crystal  space group  functional  result  expt.
PdTaO3(BO3)  P-3  r2SCAN  calculated minimum direct band gap 2.16 eV  -
RuSe6Sn2  P21/m  r2SCAN+rVV10  calculated minimum direct band gap 0.73 eV  -
HNZr  Pnma  HSE06  calculated minimum direct band gap 1.31 eV  -
CoH4Na  Cmcm  HSE06  calculated minimum direct band gap 2.69 eV  -
MnNbO6P2  P21/c  r2SCAN+U+rVV10  calculated minimum direct band gap 0.28 eV  -
high quartz (silica)  -  HSE06  calculated minimum direct band gap 7.70 eV  SiO2 (P42/mnm): optical gap = 8.75 eV (single crystal, 290 K, optical absorption threshold)
CrFeNiO4  Imma  r2SCAN  calculated minimum direct band gap 1.44 eV  -
AsN3Zn2  Cmc21  HSE06  calculated minimum direct band gap 3.11 eV; bandgap calculated with spin–orbit coupling (SOC) 2.98 eV  -
Ca2O5Tl2  Cmcm  r2SCAN  calculated minimum direct band gap 1.51 eV  -
Ca(BH4)2  P-4n2  HSE06  calculated minimum direct band gap 7.22 eV  -
Hg2ZnO3  Pc  r2SCAN+rVV10  calculated minimum direct band gap 1.22 eV  -
Cu3O5Zn2  P222  r2SCAN  calculated minimum direct band gap 0.44 eV  -